Calculated properties

Task: estimate the MACE-MPA-0 (machine-learned potential) result for Sc2In2C [R-3m] (remark: doubtful: the cell is unstable against strain in DFT).
Answer: elastic constant C11 125.7 GPa, elastic constant C12 46.52 GPa, elastic constant C13 29.39 GPa, elastic constant C33 172.4 GPa and elastic constant C44 -11.61 GPa

Q: What does HSE06+D3(BJ) give for Te₂Se [P6₃mc, #186] (pressure: 1.5 GPa)?
A: The calculated VBM–CBM gap is 0.55 eV.

Task: estimate the r2SCAN result for Al3B2As5 [R3m] (+2.4% biaxial strain in the (10-10) plane).
Answer: volume per atom 19.9 Å³/atom

Q: What does TM give for Pd₂CuSn [I4/mmm, #139]?
A: The density of electronic states g(E) within roughly 0.2 eV on either side of the Fermi level is 0.412 states/eV per atom and the mean Fermi velocity ⟨vF⟩ is 7.232 10⁵ m/s.

Q: What does HSE06 give for Ca₂CuNiGe₂ [P-4m2, #115]?
A: The E_f is -0.48 eV per atom.

Task: estimate the r2SCAN-L result for ordered ZnS₀.₂Se₀.₈ [R3m, #160].
Answer: E_f -0.82 eV per atom

Task: estimate the rMS-RPBEl result for Cu₂NiSiS₄ [I-42m, #121] (remark: not the ground state).
Answer: density of electronic states g(E) within roughly 0.2 eV on either side of the Fermi level 0.541 states/eV per atom, spin polarization near the Fermi level -32.90 % and max. atomic spin moment ms 1.093 Bohr magnetons

Task: estimate the r2SCAN+D3(BJ) result for La2YScO6 [P-6m2].
Answer: orientationally averaged effective hole mass (harmonic average) 1.585 mₑ, highest Gamma-point phonon wavenumber of the calculated cell 652.3 cm^-1 and enthalpy of mixing ΔH_mix from the P-6m2 end members LaYO₃ and LaScO₃ 17.13 meV atom⁻¹

Task: estimate the PBEsol result for SrCoO₂ [P3₁21, #152].
Answer: volume per atom 14.2 Å³/atom

Task: estimate the r2SCAN+rVV10 result for Sc₃InBi₂O₄ [Amm2, #38].
Answer: volume per atom 17.5 Å³/atom

Task: estimate the PBEsol result for TiNbAu [P4/nmm, #129] (uniaxially strained by +2.4% along [100]) (remark: without LO-TO splitting).
Answer: highest-frequency Γ mode without LO–TO splitting 246 cm^-1

Task: estimate the r2SCAN+D3(BJ) result for VRh [Cmmm, #65].
Answer: volume per atom 13.2 Å³/atom
Experiment gives VRh (P4/mmm) a volume of 13.58 Å³/atom (diffraction).

Task: estimate the HSE06 result for SrCu₂P [I-4m2, #119] (remark: doubtful: it includes the strain energy of another functional's geometry).
Answer: E_f -0.46 eV per atom

Task: estimate the LDA result for ordered PtSe₀.₂₅S₀.₇₅ [I-42m, #121] (remark: doubtful: the cell and its end members may not have kept one structure).
Answer: enthalpy of mixing ΔH_mix from the P42/mmc end members PtS and PtSe 16.22 meV atom⁻¹

Q: What does r2SCAN give for CaZn₂As₂ [P-3m1, #164] ((0001) plane strained biaxially by -2%)?
A: The effective mass of electrons is 0.30 mₑ.

Task: estimate the PBEsol result for Ni5Ge [Cmmm].
Answer: E_f -0.20 eV per atom

Task: estimate the r2SCAN+rVV10 result for La₄O [Pm-3m, #221].
Answer: E_f -1.26 eV per atom

Task: estimate the LDA result for MgPt2In [I4/mmm].
Answer: E_f -0.71 eV per atom

Q: What does r2SCAN+SOC give for Co2FeSi [Fm-3m] (+2.25% biaxial strain in the (001) plane, other dimensions held)?
A: The density of electronic states g(E) within roughly 0.2 eV on either side of the Fermi level is 0.165 states/eV per atom, the max. atomic spin moment ms is 3.123 Bohr magnetons and the maximum absolute site-resolved orbital moment m_orb is 0.039 Bohr magnetons.
When unstrained Co2FeSi (L2_1 full Heusler, Fm-3m) is measured, the ordered moment is 2.6 μB (for Fe, 300 K, XMCD at L2).

Task: estimate the PET-OMat-S (machine-learned potential) result for Ga₃P₂Sb [I-4m2, #119] ((001) plane strained biaxially by +2.4%).
Answer: volume per atom 24.3 Å³/atom

Q: What does MACE-MPA-0 (machine-learned potential) give for La2CoNiO6 [R-3]?
A: The volume per atom is 11.9 Å³/atom.

Q: What does HSE06 give for SiGeN₂O [P1, #1] ((001) plane strained biaxially by +1.5%, remaining dimensions unchanged)?
A: The nearest-neighbor distance averaged over all atoms is 1.709 Å, the minimum first-shell coordination distance d_min of Si is 1.640 Å and the distance from Si to its farthest first-shell neighbor is 1.756 Å.

Task: estimate the HSE06 result for LiCuGa₂Se₂S₂ [C2, #5].
Answer: volume per atom 21.0 Å³/atom

Q: What does HSE06 give for Al₂CO (aluminium monoxycarbide) [R-3m, #166] ((11-20) plane strained biaxially by +2%) (remark: without LO-TO splitting)?
A: The highest-frequency Γ mode without LO–TO splitting is 759 cm^-1.

Q: What does PBEsol+DMFT give for Ta2CrCo [Fm-3m] (on the lattice of Ta2CrRu)?
A: The largest screened d-shell local moment in the paramagnetic phase is 0.750 Bohr magnetons, the maximum instantaneous local moment of a d shell is 1.795 Bohr magnetons and the mass enhancement m*/m is 1.943.

Q: What does LDA give for Li₂O (lithia) [Fm-3m, #225] ([001], [110] shear strain component = +6.75%)?
A: The calculated VBM–CBM gap is 4.82 eV.
In the lab, unstrained Li2O (Fm-3m) shows a band gap of 8.0 eV (single crystal).

Q: What does mBJ give for B₄NP₂As [R3m, #160]?
A: The effective mass of electrons is 0.35 mₑ.

Q: What does HSE06 give for Cs2MgPbSe3S [Cm]?
A: The ρ_calc is 4.717 g/cm^3, the nearest-neighbor distance averaged over all atoms is 2.816 Å, the cell length a is 7.111 Å, the lattice constant b is 12.15 Å, the c-axis lattice parameter is 7.185 Å and the conventional-cell β is 119.6 degrees.

Q: What does PBEsol give for GaBNP [Pmc21]?
A: The volume per atom is 11.7 Å³/atom.

Q: What does PBEsol give for Pb2BeSSe2 [Imm2]?
A: The volume per atom is 22.6 Å³/atom.

Q: What does r2SCAN give for CdGa₂HfO₆ [P-3m1, #164]?
A: The calculated VBM–CBM gap is 1.68 eV.

Task: estimate the MACE-MPA-0 (machine-learned potential) result for GdScO3 [Pnma] (-3% uniaxial strain along [001], other dimensions held).
Answer: lowest optical phonon frequency at Γ (imaginary shown as negative) 81.83 cm^-1